1. kirchhoffite (CsSi2BO6): DFT-r2SCAN depth of the electron polaron state below the conduction band minimum 3.48 eV, stabilization energy due to electron self-trapping 0.35 eV
2. Hf5OsSb2 (I4/mcm): DFT-r2SCAN net magnetization 0.00 μB per atom
3. CaAg2Te2 (P-3m1): a search for surface states (r²SCAN+rVV10) calculated extension of empty surface states into the gap from the conduction band edge 0.02 eV, calculated band gap narrowing due to occupied surface states 0.00 eV, calculated combined extension of occupied and unoccupied surface states into the gap 0.02 eV
4. Zn4Se3S (P-43m), gap: G0W0, wavelength: 589, thickness: 500: an independent-particle absorption spectrum (r²SCAN, shifted to G0W0's gap) calculated offset of the absorption edge above Eg 0.02 eV, RI at 589 nm 2.49, Δn at 589 nm 0.000
5. V3MoO6(01-12) slab (R3): r²SCAN+U γ_surf 1.39 J m⁻²
6. PrGeBi(130) slab (Cmcm): r²SCAN+rVV10 γ_surf 0.88 J m⁻²
7. Li3LaAs2 (P-3m1): r²SCANh net magnetization 0.00 μB per atom
8. Cu2TcCl6 (R-3): r²SCAN+rVV10 ρ_calc 3.82 g/cm3, ΔE vs. competing phases -31 meV atom⁻¹, E_coh per atom 3.42 eV atom⁻¹
9. Ba3Y2O6 (I4/mmm), carriers: electrons: DFT-HSE06 (remark: or more) HSE06 conduction-band effective mass in the heavy-mass direction 50 mₑ
10. Sr3Zr2O7 (Ccce): DFT-r2SCAN net magnetization 0.00 μB per atom
11. tetradymite-type Sb2Te2Se(0001) slab: r²SCAN+rVV10 γ_surf 0.16 J m⁻²
12. 1T-TiSe2 (P-3m1), (0001) surface: DFT-r2SCAN H adsorption energy (r2SCAN) 0.79 eV
13. Sn24O44(CO4) (P-4), no spin: DFT-r2SCAN volume 12.4 Å3/atom
14. Ti6GaSb(122) slab (Amm2): DFT-r2SCAN γ_surf 1.63 J m⁻²
15. Ba2AlTe4 (P21/m): DFT-HSE06 calculated electronic band gap 0.00 eV
16. MgMnGe (P4/nmm): DFT-r2SCAN volume 17.5 Å3/atom [measured: volume = 17.21 Å³/atom (diffraction)]
17. SrLaInO4(100) slab (Pca2_1): the study of adsorption in HSE06+D4 (starting from r²SCAN's structures) F* adsorption energy ΔE_ads (hybrid DFT, HSE06+D4) 0.383 eV
18. Pb5Hf2Ti3O15 (Pmm2): DFT-r2SCAN ρ_calc 8.75 g/cm3, ΔE vs. competing phases 20 meV atom⁻¹, E_coh per atom 5.96 eV atom⁻¹
19. HfNbB3 (Cmcm): DFT-r2SCAN volume 10.5 Å3/atom
20. CaMg7Ni16O32 (I-42m): r²SCAN+U volume 10.1 Å3/atom
21. BaLaGaO4 (P2_12_12_1): a fit to the RPA's screening (on r²SCAN's bands) screening wave vector 1.40 Å⁻¹
22. Y2MgIr2 (P4/mbm): DFT-r2SCAN calculated electronic band gap 0.00 eV
23. Sb4Se3S3 (Pmc21), Cr on Sb's site: the study of a defect in HSE06 (with r²SCAN+rVV10's lattice and size correction) acceptor transition level of the defect above the valence band maximum (HSE06) 0.92 eV, deepest defect level from the nearest band edge (HSE06) 0.59 eV
24. Ni5Cu7 (P-3m1): DFT-r2SCAN calculated electronic band gap 0.00 eV